Computed values

Formula & Symmetry & Case & Theory & Remark & Result & observed \\
\hline
CaBeO$_{4}$ & P2$_{1}$/c, no. 14 & - & DFT-PBEsol & - & transverse speed of sound in a polycrystal 4.146 km/s; elastic Debye temperature 657.1 K & - \\
fluorite-type germanium dioxide & - & - & WC & doubtful & density of states within about 0.2 eV of the Fermi level 0.047 states/eV per atom & - \\
Nb$_{4}$SiCN$_{2}$ & C2/m, no. 12 & +4.5% biaxial strain parallel to (001) & SCAN & - & density of states within about 0.2 eV of the Fermi level 0.448 states/eV per atom & - \\
AlB4P5 & Cm & - & DFT-PBEsol & doubtful & mean electron effective mass 0.37 m_e & - \\
WReSSe$_{3}$ & - & free-standing 2D crystal, -1.5% equibiaxial in-plane strain & DFT-r2SCAN & doubtful & work function 4.1 eV & - \\
In$_{3}$NAs$_{2}$ & P3m1, no. 156 & - & optB88-vdW & - & theoretical band gap 0.0 eV & - \\
TiCr3O6 & R3 & - & DFT (LDA) & - & density of states within about 0.2 eV of the Fermi level 0.385 states/eV per atom; spin polarisation near the Fermi level -99.23 %; largest spin moment on one atom 2.763 μB & - \\
Cu$_{2}$HgSiS$_{4}$ & I$\bar{4}$, no. 82 & - & DFT-HSE06 & - & theoretical smallest direct gap 1.848 eV & - \\
BiSb$_{3}$S$_{2}$Te$_{4}$ & Cm, no. 8 & +0.8% uniaxial deformation along [100] & PBE+D3(BJ) & - & lattice constant a 19.68 Å; lattice constant b 4.166 Å; lattice constant c 7.200 Å; density 6.521 g/cm³; mean distance to the nearest neighbour 2.890 Å; shortest distance from Bi to its first shell of neighbours 3.022 Å & - \\
Fe$_{2}$MnPt$_{3}$Ni$_{2}$ & Pmmm, no. 47 & - & TPSS & not the ground state & net magnetic moment 1.5 μB/atom & - \\
Ag$_{2}$CdVF$_{8}$ & I$\bar{4}$, no. 82 & - & PBE+U & - & largest spin moment on one atom 1.090 μB & - \\
ordered TaGe$_{0.5}$Sn$_{0.5}$ & P3m1, no. 156 & - & DFT-PBEsol & - & density of states within about 0.2 eV of the Fermi level 0.532 states/eV per atom; mean Fermi velocity 4.254 10⁵ m/s & - \\
ordered In$_{0.5}$Ga$_{0.5}$AlO$_{3}$ & R3, no. 146 & - & PET-OMat-S (machine-learned potential) & - & volume 10 Å³/atom & - \\
AgNi$_{2}$BiO$_{4}$ & C2/m, no. 12 & - & PBE+U & - & formation energy -1.0 eV/atom & - \\
NiSnAs2 & R3m & - & DFT-r2SCAN & - & density of states within about 0.2 eV of the Fermi level 0.618 states/eV per atom; mean Fermi velocity 5.268 10⁵ m/s & - \\
alpha-SnO & P4/nmm & +1.5% biaxial strain in the (001) plane & PBE+D3(BJ) & - & strain normal to the (001) plane -1.031 % & - \\
C15 TaCo2 & Fd-3m & - & revTPSS & - & density of states within about 0.2 eV of the Fermi level 1.323 states/eV per atom; spin polarisation near the Fermi level -27.82 %; largest spin moment on one atom 0.400 μB & - \\
GaVCGe & P3m1, no. 156 & - & PET-OMat-S (machine-learned potential) & - & bulk modulus 98 GPa & - \\
FeCoB2 & P21/m & - & DFT-PBE & - & net magnetic moment 0.3 μB/atom & - \\
MgCdGa & I-4m2 & - & PET-MAD-S 1.6 (machine-learned potential) & - & volume 23 Å³/atom & - \\
ordered Cd$_{0.4}$Mg$_{0.6}$O & I$\bar{4}$m2, no. 119 & - & DFT-PBEsol & - & volume 14 Å³/atom & - \\
ZrSe$_{2}$ (zirconium diselenide) & P4$_{2}$/nmc, no. 137 & - & DFT-PBEsol & - & theoretical smallest direct gap 0.453 eV & ZrSe2 (P-3m1): smallest direct gap = 1.61 eV \\
ordered Nb$_{0.5}$Ta$_{0.5}$VSi$_{2}$ & Pmmm, no. 47 & at a pressure of 4 GPa & PET-OMAD-S (machine-learned potential) & - & volume 14 Å³/atom & - \\
ordered Mg$_{0.5}$Zn$_{0.5}$O & P4/mmm, no. 123 & +3% biaxial strain parallel to (001) & DFT-PBEsol & - & static dielectric constant 25 & - \\
TiO2 & P42/nmc & - & B3LYP & - & theoretical band gap 4.3 eV & TiO2 (phase not stated): band gap = 3.04 eV \\
GaAlAs2 & C222 & - & DFT-PBE & - & lattice constant a 5.750 Å; lattice constant b 17.26 Å; lattice constant c 5.752 Å; density 4.303 g/cm³; mean distance to the nearest neighbour 2.487 Å; shortest distance from As to its first shell of neighbours 2.483 Å & - \\
PtCoCuAl & P4mm, no. 99 & - & DFT-PBEsol & doubtful: it includes the strain energy of another functional's geometry & formation energy -0.2 eV/atom & - \\
Sr3HfSn2S9 & Cmmm & - & DFT-r2SCAN & doubtful & density of states within about 0.4 eV of the Fermi level 0.184 states/eV per atom & - \\
TiN (titanium nitride) & - & -0.8% uniaxial deformation along [111] & MEAM (force field) & - & energy relative to the unstrained cell 0.728 meV/atom; uniaxial stress, positive in tension -3.036 GPa & - \\
ordered NiGe$_{0.5}$Si$_{0.5}$ & P2$_{1}$/m, no. 11 & at a pressure of 8 GPa & DFT-PBE & - & volume 12 Å³/atom & - \\
half-Heusler LiMgP & F$\bar{4}$3m, no. 216 & +0.5% uniaxial deformation along [110] & DFT-r2SCAN & - & volume 18 Å³/atom & - \\
ordered Zr$_{0.5}$Hf$_{0.5}$VSi$_{2}$ & Pmm2, no. 25 & at a pressure of 4 GPa & DFT-r2SCAN & - & density of states within about 0.2 eV of the Fermi level 0.419 states/eV per atom & - \\